DFT results

Calculations on Ag2Te3S [P21/c] with HSE06 yield a calculated smallest direct gap of 0.98 eV, a calculated Eg (with SOC) of 0.91 eV, a D_calc of 5.45 g/cm³ and an energy relative to the most stable decomposition products of 44 meV per atom. Calculations on Cu2GeTeS2 [Cc] with HSE06 yield a calculated smallest direct gap of 1.25 eV and a calculated Eg (with SOC) of 1.14 eV. In the lab, TiO2 (anatase, I41/amd) shows a smallest direct gap of 3.98 eV (experiment quoted from earlier work). Calculations on titania (TiO2) [Fd-3m] with HSE06 yield a calculated smallest direct gap of 4.94 eV. Measurements on CuScO2 (3-layer polytype, R-3m) find an optical gap of 3.88 eV (powder, UV-vis absorption spectra). With HSE06, we obtain for 2H-CuScO2 [P63/mmc] a calculated smallest direct gap of 3.75 eV. With HSE06, we obtain for FeB2O4 [Pbcn] a calculated smallest direct gap of 3.70 eV. Calculations on Cu2ZnSiSeS3 [Cm] with HSE06 yield a calculated smallest direct gap of 2.32 eV and a calculated Eg (with SOC) of 2.31 eV. Calculations on CaMg2P2 [P-3m1] with HSE06 yield a calculated smallest direct gap of 3.19 eV. With HSE06, we obtain for NaCd2InTe4 [I-42m] a calculated smallest direct gap of 1.76 eV.